Task: estimate the r2SCAN result for Zr4AlAsN2 [P-6m2].
Answer: bulk resistivity at room temperature 50 micro-ohm cm

Q: What does PBEsol give for Ti3WN2 [Imm2]?
A: The bulk resistivity at room temperature is 64 micro-ohm cm.

Task: estimate the r2SCAN result for MnP-type tungsten phosphide [Pnma].
Answer: bulk resistivity at room temperature 39 micro-ohm cm
In the lab, it shows a resistivity of 40 μΩ cm (orthorhombic MnP-type (B31), single crystal, 295 K, four-probe resistivity).

Q: What does PBEsol give for HfNbSi [Ima2] (at the lattice parameters of HfWSi)?
A: The bulk resistivity at room temperature is 24 micro-ohm cm.

Task: estimate the r2SCAN result for BaSrGa2Ge2 [P4mm].
Answer: bulk resistivity at room temperature 32 micro-ohm cm

Task: estimate the PBEsol result for TiMoN2 [Pmmn].
Answer: bulk resistivity at room temperature 22 micro-ohm cm

Q: What does PBEsol give for IrRh7 [Fm-3m]?
A: The bulk resistivity at room temperature is 5 micro-ohm cm.

Task: estimate the r2SCAN result for Mo2ZnC [P-6m2].
Answer: bulk resistivity at room temperature 38 micro-ohm cm